Simulation summary

[LDA] VPtAl [P63/mmc], on the lattice of MnPtAl: density of states within about 0.2 eV of the Fermi level = 1.243 states/eV per atom, largest spin moment on one atom = 0.000 μB
[HSE06] Zn3SnHg2S6 [#1], [100] axis strained uniaxially by -1.2%: lattice constant a = 6.645 Å, lattice constant b = 7.010 Å, lattice constant c = 7.027 Å, density = 5.307 g/cm³, mean distance to the nearest neighbour = 2.413 Å, shortest distance from Sn to its first shell of neighbours = 2.720 Å
[r2SCAN] Rh2MnIn [#123], up-up-down spin configuration: largest spin moment on one atom = 3.925 μB, energy relative to the parallel start = 10.51 meV per Mn atom
[WC] BaLiPt [#129] (remark: doubtful): density of states within about 0.2 eV of the Fermi level = 0.478 states/eV per atom
[PBEsol] BaSrCuP2 [Cmc21], +2% biaxial strain in the (001) plane: calculated band gap = 0.0 eV
[HSE06+D3(BJ)] Sn3TiTeSe7 [#8] (remark: doubtful): calculated band gap = 0.3 eV
[HSE06] K2UO4 [I4/mmm]: volume = 18 Å³ per atom; vs experiment: volume = 17.62 Å³/atom (diffraction)
[r²SCAN+D3(BJ)] C12H12O4 [#12], external pressure of 4.5 GPa (remark: doubtful): hole mass (harmonic mean over directions) = 1.310 m_e
[PBEsol+D3(BJ)] InGa7Se7S [P3m1], +3% biaxial strain in the (0001) plane (remark: doubtful: the gap is so narrow that the bands may be inverted): hole mass (harmonic mean over directions) = 0.143 m_e
[r2SCAN] ScNi6Bi [#123]: formation energy = -0.1 eV per atom
[PBEsol] Be2Hg6S5Se3 [P3m1]: volume = 24 Å³ per atom
[r2SCAN] K2FeFCl4 [P4/mmm] (remark: not the ground state; doubtful: two programs disagree under PBEsol): refractive index at 589 nm = 2.238, extinction coefficient at 589 nm = 0.335